SnLaMg (space group #139), (100) slab, film 4.5 angstroms in thickness
functional: r²SCAN
density of states within about 0.2 eV of the Fermi level: 0.681 states/eV per atom

Pb5STe3Se (space group #44)
functional: PBEsol
remark: doubtful: the gap is so narrow that the bands may be inverted
hole mass (harmonic mean over directions): 0.139 m_e

In2MnNiO6 (space group P21/c), (010) surface, 5.3 Å film
functional: r²SCAN
surface energy: 1.50 J/m²

CrB-type niobium monoboride (space group #63), (100) slab, film 8.2 angstroms in thickness
functional: PBEsol
surface energy: 4.19 J/m²

Ac2PH2Br (space group #164)
functional: HSEsol
computed widest gap near the Fermi level: 2.159 eV
computed gap between filled and empty levels: 2.159 eV

cobalt (space group #191), (0001) slab, film 8.0 angstroms in thickness
functional: HSE06
remark: doubtful: the cells may be in different spin or electronic states, so their differences needn't come from the stated change
density of states within about 0.2 eV of the Fermi level: 0.203 states/eV per atom
spin polarisation near the Fermi level: -23.21 %
largest spin moment on one atom: 2.305 μB

CeS2 (space group P4/nmm), (100) surface, 12.0 Å film
functional: HSE06
remark: doubtful: this k-mesh is coarse for a metal
ionization energy: 6.91 eV

MoSc2O6 (space group #136)
functional: PBEsol
lowest optical phonon at the zone centre (negative if imaginary): 51.80 cm⁻¹

BaGe7P12 (space group R-3), Pb substituting for Ge (6-fold site), 7.14% Pb
functional: HISS
computed widest gap near the Fermi level: 1.572 eV
computed gap between filled and empty levels: 1.572 eV
observed: undoped BaGe7P12 (R-3): band gap 1.6 eV (powder, diffuse reflectance)

InZnAg (space group #156)
functional: GAM
remark: doubtful
density of states within about 0.4 eV of the Fermi level: 0.345 states/eV per atom

Al4AgNi2Co (space group #123)
functional: HISS
density of states within about 0.4 eV of the Fermi level: 0.195 states/eV per atom
spin polarisation near the Fermi level: -17.36 %
largest spin moment on one atom: 1.548 μB

Sc2O2ClBr (space group #25), free-standing 2D crystal, 3-layer slab
functional: HSE06+D3
computed band gap: 4.70 eV

Na4Ag2SbBi (space group #38)
functional: WC
remark: doubtful: it includes the strain energy of another functional's geometry
formation energy: -0.31 eV per atom

RbK2Tl3I6 (space group C2/m)
functional: r²SCAN
mean distance from Rb to its 6 nearest neighbours: 3.641 Å
mean distance from K to its 6 nearest neighbours: 3.556 Å

In3Pt2Ca3 (space group #189), (10-10) slab, film 19.1 angstroms in thickness
functional: v2-sregTM
computed band gap: 0.00 eV

Tl2ThF6 (space group #189), neutral Tl self-interstitial, calculated in a cell of 27 atoms
functional: r²SCAN
remark: doubtful: the k-mesh, or the interpolation on it, may be too coarse
net spin moment of the cell: 0.333 μB
largest spin moment on one atom: 0.041 μB

VMoNb2S8 (space group #44), substitutional P on the S site (site 1 of 4), on 1 of 16 sublattice sites
functional: rVV10
density of states within about 0.4 eV of the Fermi level: 0.657 states/eV per atom

InCuAg4 (space group #156), neutral Ag vacancy (site 4 of 4), calculated in a cell of 24 atoms
functional: r²SCAN+SOC
density of states within about 0.4 eV of the Fermi level: 0.279 states/eV per atom

NiSbTe (space group #198)
functional: HSEsol
computed band gap: 0.00 eV

RhPtPd4 (space group C2/m)
functional: TM
density of states within about 0.4 eV of the Fermi level: 1.811 states/eV per atom

InIr2W (space group #123), substitutional Ag on the In site, on 1 of 8 sublattice sites
functional: PBEsol
substitution energy: -0.03 eV

InSc4GeC2 (space group #187)
functional: PBEsol
remark: without LO-TO splitting
highest zone-center phonon: 556 cm⁻¹

NbTi (space group #129), (001) slab, film 12.9 angstroms in thickness
functional: r²SCAN
mean distance to the nearest neighbour: 2.795 Å
distance between the film's outermost nuclei: 11.20 Å
shortest distance between two atoms: 2.769 Å

Ge4SSe3 (space group #7), neutral Se antisite on the S site, calculated in a cell of 32 atoms
functional: DD-RSH-CAM
computed widest gap near the Fermi level: 1.350 eV
computed gap between filled and empty levels: 1.350 eV
observed: GeS0.25Se0.75 (alloy, Pnma): band gap 1.27 eV (nanostructure, diffuse reflectance)

SnV2ZrSe8 (space group #10)
functional: HSEsol
largest spin moment on one atom: 1.779 μB

AlCu3S4 (space group #121), neutral Al antisite on the Cu site (site 1 of 2), 40-atom supercell, referenced to the pure elements
functional: vdW-DF3-opt2
remark: doubtful: it includes the strain energy of another functional's geometry
formation energy: -2.45 eV

GaIn4Mg2 (space group #1)
functional: PBEsol
density of states within about 0.4 eV of the Fermi level: 0.404 states/eV per atom

RhCu5 (space group P4/mmm), (101) surface, 10.0 Å film
functional: PBEsol
surface energy: 1.96 J/m²

BeRb4P2 (space group #166)
functional: PBEsol
remark: without LO-TO splitting
highest zone-center phonon: 849 cm⁻¹

CuPt (space group #26)
functional: HSE06
density of states within about 0.4 eV of the Fermi level: 0.439 states/eV per atom

GaCuHf4 (space group #124)
functional: r²SCAN+SOC
remark: doubtful: it includes the strain energy of another functional's geometry
formation energy: -0.27 eV per atom

Sr4Ni2Pt6Si3Ge5 (space group Fmm2)
functional: r²SCAN
density: 9.256 g/cm³
mean distance to the nearest neighbour: 2.625 Å
lattice constant a: 8.609 Å
lattice constant b: 8.649 Å
lattice constant c: 20.10 Å
mean distance from Si to its 4 nearest neighbours: 2.461 Å